First-principles data

When MoPt3Zn2 (P4/mmm, No. 123) is calculated with r2SCAN-L, the computed band gap is 0.0 eV.
When Hg4SSe2Te (C2/m, No. 12) (keeping the Sn4SSe2Te lattice) is calculated with HSE06 hybrid DFT, the computed band gap is 0.0 eV.
We ran mBEEF on GeSi2N4 (Fd-3m) and found that its computed band gap is 3.7 eV.
When WMnFeAl (F-43m, No. 216) is calculated with DFT-LDA, the computed band gap is 0.0 eV.
When In3PAs2 (Cmc21, No. 36) is calculated with HSE06 hybrid DFT, the computed band gap is 0.8 eV. Experimentally, In3PAs2 (alloy, F-43m) has a band gap of 0.7 eV (0 K, transmission edge and photoluminescence).
When K4CdN2 (R-3m, No. 166) is calculated with DD-r2SCANH, the computed band gap is 1.7 eV.
When SrLaAgIn (F-43m, No. 216) is calculated with HSE06 hybrid DFT, the computed band gap is 0.0 eV.
When In2Al4N3As3 (P3m1, No. 156) (keeping the Ga2Al4N3As3 lattice) is calculated with HSE06 hybrid DFT, the computed band gap is 0.0 eV.